InAl3P4 (#160), Va(Al)^{×} center (site 1 of 3), 32-site supercell | mTASK (remark: doubtful: the moment doesn't fit the electron count, so bands are partly filled on this k-mesh) | calculated widest DOS gap near the Fermi level E_F 1.207 eV | calculated electronic gap between occupied and empty levels 0.000 eV
cubic spinel CdIn2O4, Zn(i)^{×} center, 28-site supercell | optB86b-vdW | calculated widest DOS gap near the Fermi level E_F 0.540 eV | calculated electronic gap between occupied and empty levels 0.000 eV
post-perovskite MnGeO3, Va(Ge)^{×} center, 30-site supercell | r²SCAN0 (remark: not the ground state) | calculated widest DOS gap near the Fermi level E_F 2.921 eV | calculated electronic gap between occupied and empty levels 2.921 eV | net spin magnetisation per cell 26 μ_B | maximum atom-resolved spin moment 4.631 μ_B
La2PoH4 (#166), Va(Po)^{×} center, 49-site supercell | HSE06 | calculated widest DOS gap near the Fermi level E_F 1.493 eV | calculated electronic gap between occupied and empty levels 0.668 eV
SO3 (#14) | rVV10 | calculated widest DOS gap near the Fermi level E_F 4.738 eV | calculated electronic gap between occupied and empty levels 4.738 eV
tetragonal LaVO4 (I41/amd), Sc substituting for V, 1 in 6 | PBEsol (remark: doubtful: the moment doesn't fit the electron count, so bands are partly filled on this k-mesh) | calculated widest DOS gap near the Fermi level E_F 2.878 eV | calculated electronic gap between occupied and empty levels 0.000 eV; vs measured: LaVO4 (P21/c): optical gap = 3.4 eV (roughly, from a Tauc plot that assumes an indirect gap, at room temperature, by diffuse reflectance, on a polycrystal)
RbAuSe (Cmcm), Hg substituting for Au, 1 in 8 | r²SCAN+rVV10 (remark: doubtful) | calculated widest DOS gap near the Fermi level E_F 0.600 eV
BaLaAgS3 (#11) | DD-RSH-CAM | calculated widest DOS gap near the Fermi level E_F 2.806 eV | calculated electronic gap between occupied and empty levels 2.806 eV
Y3CuGeSe7 (#173), Si(Ge) center, sublattice concentration 1/4 | HSE06 | calculated widest DOS gap near the Fermi level E_F 2.190 eV | calculated electronic gap between occupied and empty levels 2.190 eV
Cu6Zn3Sn3S8Se4 (#8), P(Se) center (site 4 of 4), 25% P doping | HSE06 | calculated widest DOS gap near the Fermi level E_F 0.696 eV | calculated electronic gap between occupied and empty levels 0.000 eV
Mo4S5Se3 (P3m1), Sb substituting for S (site 1 of 5), 6.67% Sb | ωB97X (remark: doubtful: the moment doesn't fit the electron count, so bands are partly filled on this k-mesh) | calculated widest DOS gap near the Fermi level E_F 0.434 eV | calculated electronic gap between occupied and empty levels 0.000 eV | net spin magnetisation per cell 0.778 μ_B | maximum atom-resolved spin moment 0.148 μ_B
Zr2PtS6 (#164), Va(Pt)^{×} center, 36-site supercell | r²SCAN+rVV10 | calculated widest DOS gap near the Fermi level E_F 0.400 eV | calculated electronic gap between occupied and empty levels 0.400 eV